DFT results

With DFT (PBE), we obtain for LaMnO$_{4}$ (space group #88) a theoretical least direct gap of 0.98 eV.
With hybrid DFT (HSE06), we obtain for K$_{2}$MnSe$_{2}$ (space group #72) a theoretical least direct gap of 3.25 eV and a density of 3.14 g/cm³.
Calculations on Ca$_{3}$Ga$_{2}$N$_{4}$ (space group #15) with hybrid DFT (HSE06) yield a theoretical least direct gap of 3.18 eV.
Calculations on YHf2SbO8 (space group P1) with hybrid DFT (HSE06) yield a theoretical least direct gap of 5.18 eV.
With r2SCAN+U, we obtain for Mn2TiMoO6 (space group #1) a theoretical least direct gap of 1.43 eV.
With hybrid DFT (HSE06), we obtain for HoSeF (space group #62) (remark: 4f levels left out) a theoretical least direct gap of 4.20 eV.
Calculations on CsLaW$_{2}$O$_{8}$ (space group #126) with hybrid DFT (HSE06) yield a theoretical least direct gap of 6.13 eV, a density of 6.02 g/cm³ and an energy above competing phases of -28 meV/atom.
With hybrid DFT (HSE06), we obtain for NdNbO$_{4}$ (space group #15) (remark: 4f levels left out) a theoretical least direct gap of 5.46 eV.
Calculations on Tl2TeBr6 (space group I4/m) with hybrid DFT (HSE06) yield a theoretical least direct gap of 2.95 eV. In experiments on Tl2TeBr6 (P4/mnc), the optical gap is 2.06 eV (optical).
Calculations on Be$_{2}$(PO$_{4}$)F (space group #15) with hybrid DFT (HSE06) yield a theoretical least direct gap of 8.16 eV.
Calculations on NaVN$_{2}$ (space group #166) with hybrid DFT (HSE06) yield a theoretical least direct gap of 0.27 eV.
With hybrid DFT (HSE06), we obtain for TlCuThTeSe$_{2}$ (space group #63) a theoretical least direct gap of 2.13 eV, a density of 7.05 g/cm³ and an energy above competing phases of 3 meV/atom.
Calculations on LiSr$_{4}$Al$_{3}$N$_{6}$ (space group #229) with hybrid DFT (HSE06) yield a theoretical least direct gap of 1.35 eV.
With hybrid DFT (HSE06), we obtain for Lu$_{2}$HgF$_{8}$ (space group #40) a theoretical least direct gap of 6.04 eV, a theoretical band gap with spin-orbit coupling of 5.10 eV, a density of 6.45 g/cm³ and an energy above competing phases of 14 meV/atom.
Calculations on AgAsO$_{3}$ (space group #2) with DFT (PBEsol) yield a theoretical least direct gap of 0.35 eV.
Calculations on β-LiAsSe$_{2}$ with r2SCAN+rVV10 yield a theoretical least direct gap of 0.94 eV. As measured, it has an optical gap of 1.06 eV (at an unstated temperature).